Computed values

Compound, Space group, System, Theory, Remark, Highest zone-center phonon frequency [cm⁻¹], measured
wurtzite InSb, -, (10-10) plane strained biaxially by +2%, PET-MAD-S 1.6 (machine-learned potential), without LO-TO splitting, 172, "unstrained InSb (zinc blende, F-43m): highest zone-centre phonon = 180 cm⁻¹ (Raman spectroscopy)"
rutile-type O2Zr, -, -, RPBE, without LO-TO splitting, 731, "O2Zr (monoclinic, P21/c): highest zone-centre phonon = 757 cm⁻¹ (highest Raman-active mode, Raman spectroscopy)"
lead zinc chloride (Pb2ZnCl6), I4/mmm, -, DFT (PBE), without LO-TO splitting, 267, -
hafnium vanadium oxide (HfVO4), Pc, -, MACE-MPA-0 (machine-learned potential), without LO-TO splitting, 657, -
InFe2GaO6, P-3m1, -, MACE-MPA-0 (machine-learned potential), without LO-TO splitting, 524, -
half-Heusler BiCoZr, -, -, PET-OMat-S (machine-learned potential), without LO-TO splitting, 211, -
lithium indium telluride (LiInTe2), R3m, -, DFT (PBE), without LO-TO splitting, 361, -
Cu2V3S6Te, P-62m, -, PET-MAD-S 1.6 (machine-learned potential), without LO-TO splitting, 474, -
GeO8SnZr2, Amm2, -, MACE-MPA-0 (machine-learned potential), without LO-TO splitting, 777, -
rock-salt ZnO, Fm-3m, -1% uniaxial strain along [110], DFT (PBEsol), without LO-TO splitting, 252, "unstrained ZnO (P63mc): highest zone-centre phonon = 551.7 cm⁻¹ (single crystal, 10 K, inelastic neutron scattering)"
lanthanum silicide (LaSi6), P4/nbm, -, MACE-MPA-0 (machine-learned potential), without LO-TO splitting, 291, -
wurtzite GaN, -, at a pressure of 2.5 GPa, Tersoff (force field), without LO-TO splitting, 801, "GaN (P63mc) at ambient pressure: highest zone-centre phonon = 692 cm⁻¹ (300 K, inelastic x-ray scattering)"
CdPtSeTe, P4/mmm, -, DFT (PBEsol), without LO-TO splitting, 179, -
Ru-Ir compound RuIr, P-6m2, -, DFT (PBEsol), without LO-TO splitting, 229, -
hafnium zirconium oxide (HfZrO4), Cmmm, at a pressure of 4 GPa, DFT (PBEsol), without LO-TO splitting, 805, -
β-AlNi, -, -, DFT (PBEsol), without LO-TO splitting, 303, -
cubic Ag2O, Pn-3m, -, vdW-DF-cx, without LO-TO splitting, 558, "highest zone-centre phonon = 540 cm⁻¹ (powder, 300 K, far-infrared absorption)"
diamond-cubic Ge, Fd-3m, -, GFN1-xTB (tight binding), without LO-TO splitting, 227, "highest zone-centre phonon = 301 cm⁻¹ (diamond type, Raman scattering)"
lanthanum fluoride (LaF3), Pnma, "uniaxial [100] strain of +1%, laterally clamped", DFT (PBE), without LO-TO splitting, 426, -
Al3CdGaO8Zn, R3m, (0001) plane strained biaxially by -1.5%, MACE-MPA-0 (machine-learned potential), without LO-TO splitting, 779, -
ω-Nb, P6/mmm, -, GFN1-xTB (tight binding), without LO-TO splitting, 143, -
lead aluminum hafnium oxide (PbAl2HfO6), I-42m, -, MACE-MPA-0 (machine-learned potential), without LO-TO splitting, 710, -
tantalum niobium nitride (TaNbN2), Pc, -, PET-OMAD-S (machine-learned potential), without LO-TO splitting, 551, -
NPb3Sb, Pm-3m, -, MACE-MPA-0 (machine-learned potential), without LO-TO splitting, 66, -
Hf2Si2PI, P4mm, -, PET-OMAD-S (machine-learned potential), without LO-TO splitting, 358, -
Li4BaSe2I2, P4/mmm, -, DFT (PBEsol), without LO-TO splitting, 377, -
AsI3, P63, using the PI3 cell parameters, DFT-LDA, without LO-TO splitting, 195, unstrained AsI3 (R-3): highest zone-centre phonon = 216 cm⁻¹ (solid-state vibrational spectra)
Mg-Pt-In compound MgPt2In3, R3m, -, PET-OMat-S (machine-learned potential), without LO-TO splitting, 210, -
rock-salt AsLa, Fm-3m, "ε_[110] = +1%, uniaxial", optB88-vdW, without LO-TO splitting, 132, -
high quartz (O2Si), -, "+1.6% equibiaxial strain in (0001), other strain components zero", Vashishta (force field), without LO-TO splitting, 550, "unstrained O2Si (rutile (stishovite), P42/mnm): highest zone-centre phonon = 967 cm⁻¹ (Raman scattering)"
vanadium selenide (VSe2), -, "nanosheet, using the NbSe2 cell parameters", DFT (PBEsol), without LO-TO splitting, 322, -
Bi2NbTe3, P-3m1, -, rev-vdW-DF2, doubtful: it relaxed to a cell whose proportions differ from the given one's by over 8%; without LO-TO splitting, 97, -